Calculated properties

Within HSE06, orthorhombic GeTe₂ (germanium ditelluride) (Fdd2, No. 43) is found to have a calculated minimum vertical gap between the valence and conduction bands of 1.28 eV and a calculated fundamental gap including spin–orbit effects of 1.04 eV. In the lab, GeTe2 (cubic) shows an optical gap of 0.7 eV (film, annealed at 200 °C, crystallised, some Te-Te bonds, Tauc plot).
Within HSE06, rhombohedral Hg1 Te1 Tl2 (R-3m, No. 166) is found to have a calculated minimum vertical gap between the valence and conduction bands of 1.25 eV and a calculated fundamental gap including spin–orbit effects of 0.00 eV.
Within r2SCAN+rVV10, triclinic In7 Sb1 Se20 (P1, No. 1) is found to have a calculated minimum vertical gap between the valence and conduction bands of 1.40 eV.
Within HSE06, rhombohedral Bi2 Ge1 Te4 (R3m, No. 160) is found to have a calculated minimum vertical gap between the valence and conduction bands of 0.60 eV. Experiment gives Bi2 Ge1 Te4 (R-3m) a band gap of 0.23 eV.
Within HSE06+D3, trigonal Bi1 Ge1 Te3 (P-31m, No. 162) is found to have a calculated minimum vertical gap between the valence and conduction bands of 0.43 eV, a calculated fundamental gap including spin–orbit effects of 0.24 eV, a mass density of 7.04 g cm⁻³ and an energy relative to competing phases of -5 meV per atom.
triclinic K2 Se3 Si1 (P-1, No. 2) was studied in HSE06, where its calculated minimum vertical gap between the valence and conduction bands equals 3.19 eV.
Within HSE06, orthorhombic Cd1 F4 H2 (Fddd, No. 70) is found to have a calculated minimum vertical gap between the valence and conduction bands of 7.32 eV and a calculated fundamental gap including spin–orbit effects of 7.19 eV.
Within HSE06, tetragonal Bi2 O1 Se2 (P4/nmm, No. 129) is found to have a calculated minimum vertical gap between the valence and conduction bands of 1.11 eV.
monoclinic Al2 Ga2 O8 Si1 (C2/m, No. 12) was studied in HSE06, where its calculated minimum vertical gap between the valence and conduction bands equals 5.40 eV.
monoclinic Ge3 Mg2 O8 (C2/m, No. 12) was studied in HSEsol, where its calculated minimum vertical gap between the valence and conduction bands equals 5.80 eV, its calculated fundamental gap including spin–orbit effects equals 5.49 eV, its mass density equals 4.99 g cm⁻³ and its energy relative to competing phases equals 30 meV per atom.
cubic Y2O3 (Ia-3) was studied in HSE06, where its calculated minimum vertical gap between the valence and conduction bands equals 5.72 eV, its calculated fundamental gap including spin–orbit effects equals 5.68 eV, its mass density equals 5.05 g cm⁻³ and its energy relative to competing phases equals -580 meV per atom. Experimentally, it has a band gap of 5.6 eV (approximate value) and a density of 5.01 g/cm³ (298 K).
tetragonal ZnIn₂O₄ (zinc indate) (P4₁22, No. 91) was studied in HSE06, where its calculated minimum vertical gap between the valence and conduction bands equals 2.33 eV and its calculated fundamental gap including spin–orbit effects equals 2.33 eV.
Within HSE06, tetragonal Cu4 P8 Si1 (I4₁/a, No. 88) is found to have a calculated minimum vertical gap between the valence and conduction bands of 2.05 eV.
tetragonal Cd5 O1 S4 (I-4m2, No. 119) was studied in HSE06, where its calculated minimum vertical gap between the valence and conduction bands equals 1.72 eV, its calculated fundamental gap including spin–orbit effects equals 1.70 eV, its mass density equals 5.04 g cm⁻³ and its energy relative to competing phases equals 40 meV per atom.
Within HSE06, Gd2WO6 (C2/c) is found to have a calculated minimum vertical gap between the valence and conduction bands of 4.21 eV.
monoclinic Ac2 Hg1 S4 (C2/m, No. 12) was studied in HSE06, where its calculated minimum vertical gap between the valence and conduction bands equals 3.23 eV and its calculated fundamental gap including spin–orbit effects equals 3.21 eV.
monoclinic Mg2 Mn1 Nb2 O8 (C2/c, No. 15) was studied in HSE06, where its calculated minimum vertical gap between the valence and conduction bands equals 3.99 eV, its mass density equals 4.69 g cm⁻³ and its energy relative to competing phases equals 2 meV per atom.
Within HSE06, Na2ZnSe2 (Ibam) is found to have a calculated minimum vertical gap between the valence and conduction bands of 2.94 eV. As measured, it has a band gap of 2.9 eV (powder, diffuse reflectance).
scheelite-type yttrium orthovanadate (I4₁/a, No. 88) was studied in B3LYP, where its calculated minimum vertical gap between the valence and conduction bands equals 4.72 eV, its mass density equals 4.67 g cm⁻³ and its energy relative to competing phases equals 57 meV per atom. Experimentally, YVO4 (I41/amd) has a band gap of 3.8 eV and a density of 4.22 g/cm³ (298 K).
Within HSE06, monoclinic Ca1 Sc2 Te4 (C2/m, No. 12) is found to have a calculated minimum vertical gap between the valence and conduction bands of 1.48 eV and a calculated fundamental gap including spin–orbit effects of 1.00 eV.
Hg2SiS4 (I-4) was studied in HSE06, where its calculated minimum vertical gap between the valence and conduction bands equals 2.48 eV.
monoclinic Ag1 Ir1 S2 (P2₁/m, No. 11) was studied in HSE06, where its calculated minimum vertical gap between the valence and conduction bands equals 2.09 eV.
CdIn2S4 (Fd-3m) was studied in HSE06, where its calculated minimum vertical gap between the valence and conduction bands equals 2.34 eV and its calculated fundamental gap including spin–orbit effects equals 2.21 eV. As measured, it has a smallest direct gap of 2.47 eV (300 K, photovoltaic effect) and a band gap of 2.3 eV (thiospinel, powder, UV-vis/NIR diffuse reflectance).
Within HSE06, monoclinic Ag1 Al1 P2 Se6 (C2, No. 5) is found to have a calculated minimum vertical gap between the valence and conduction bands of 2.28 eV.
Within HSE06, orthorhombic RuC₄O₄ (ruthenium tetracarbonyl) (Ibam, No. 72) is found to have a calculated minimum vertical gap between the valence and conduction bands of 3.14 eV and a calculated fundamental gap including spin–orbit effects of 3.11 eV.
orthorhombic Ba1 La2 Te4 (Pnma, No. 62) was studied in HSE06, where its calculated minimum vertical gap between the valence and conduction bands equals 1.48 eV and its calculated fundamental gap including spin–orbit effects equals 1.28 eV.
Within HSE06, rhombohedral Cs6 I4 S1 (R-3c, No. 167) is found to have a calculated minimum vertical gap between the valence and conduction bands of 2.98 eV.
Sr3GeO5 (I4cm) was studied in HSE06, where its calculated minimum vertical gap between the valence and conduction bands equals 4.45 eV.
Within HSE06, orthorhombic Cu1 In1 Mg2 S4 (Pmn2₁, No. 31) is found to have a calculated minimum vertical gap between the valence and conduction bands of 2.44 eV and a calculated fundamental gap including spin–orbit effects of 2.43 eV.
Within HSE06, gamma-copper(I) bromide is found to have a calculated minimum vertical gap between the valence and conduction bands of 2.22 eV and a calculated fundamental gap including spin–orbit effects of 2.16 eV. In the lab, it shows a band gap of 2.94 eV (cubic, 293 K).
Within HSE06, tetragonal strontium magnesium tungstate is found to have a calculated minimum vertical gap between the valence and conduction bands of 4.50 eV. Experimentally, it has an optical gap of 3.6 eV (at room temperature, from the onset of optical absorption).
Within HSE06, langasite-type La₃Ga₅HfO₁₄ is found to have a calculated minimum vertical gap between the valence and conduction bands of 5.59 eV and a calculated fundamental gap including spin–orbit effects of 5.54 eV.